Calculated properties

When the (100) facet of tetragonal AuAg2In (space group I4/mmm) (8.2 Å thick layer) is calculated with DFT-PBEsol, the E_vac − E_F is 4.49 eV. When the (100) facet of tetragonal CoNi2Cu (space group I4/mmm) (7.0 Å thick layer) is calculated with DFT-PBEsol, the γ_surf is 2.47 J m-2. We ran hybrid DFT (HSE06) on a Se-for-N substitution (Se(N)) (next to 3 Hf and 3 Zr) in rhombohedral ordered Hf0.375Zr0.5Ti0.125N (space group R-3m) (1 of 16 replaced) and found that its average DOS within approximately ±0.4 eV of the Fermi level is 0.280 states/eV per atom. When orthorhombic ordered Zn0.25Cd0.75Se (space group Amm2) is calculated with hybrid DFT (HSE06), the atomic volume is 28.9 Å³/atom. We ran hybrid DFT (HSE06) on a neutral Zn vacancy defect (Vac(Zn)) (site 1 of 4) in rhombohedral ordered ZnS0.75Te0.25 (space group R3m) (calculated in a cell of 32 atoms) (remark: doubtful: the moment doesn't fit the electron count, so bands are partly filled on this k-mesh) and found that its theoretical largest eigenvalue gap in the neighborhood of the Fermi level is 1.629 eV, its theoretical HOMO-LUMO gap is 0.000 eV, its total magnetic moment per cell is 1 μ_B and its max. atomic spin moment m_s is 0.269 μ_B. We ran DFT-PBEsol on rhombohedral CoCu2Al4 (space group R-3m) and found that its magnetization M is 0.09 μ_B/atom. When tetragonal HfFeGe (space group P4/nmm) is calculated with DFT-PBEsol, the average DOS within approximately ±0.2 eV of the Fermi level is 0.609 states/eV per atom, the G_VRH is 73.17 GPa, the Young's modulus (Voigt–Reuss–Hill average) is 189.5 GPa, the c11 is 226.0 GPa, the c12 is 85.00 GPa and the c13 is 129.3 GPa. When Y6As2Sb3Bi (space group P-1) is calculated with DFT (r2SCAN), the lattice parameter along the a axis is 4.303 Å, the length of lattice vector b is 8.651 Å and the c lattice constant is 9.641 Å. We ran DFT (r2SCAN) on a neutral W vacancy defect (Vac(W)) (site 3 of 4) in monoclinic W5Mo7 (space group P2/m) (24-atom supercell, W-rich conditions) and found that its formation energy E_f is 3.36 eV. We ran DFT-PBEsol on a C-for-P substitution (C(P)) in tetragonal LaCo2SiP (space group I4mm) (1 of 5 replaced) and found that its lattice parameter along the a axis is 3.854 Å, its c lattice constant is 10.12 Å, its avg. dopant–NN distance (4 neighbors) is 1.903 Å and its relative change in mean atomic volume is -1.034 %. We ran BEEF-vdW on monoclinic Y2Ni8InSnAl4 (space group C2/m) and found that its average DOS within approximately ±0.4 eV of the Fermi level is 0.646 states/eV per atom and its E_mix (ref. YNi4SnAl2 and YNi4InAl2, both R-3m) is -0.016 meV per atom. In experiments on WV2O6 (P42/mnm), the ordered moment is 0.9 μB (for V, neutron powder diffraction). When trirutile WV2O6 is calculated with hybrid DFT (HSE06), the average DOS within approximately ±0.4 eV of the Fermi level is 0.001 states/eV per atom and the max. atomic spin moment m_s is 1.627 μ_B.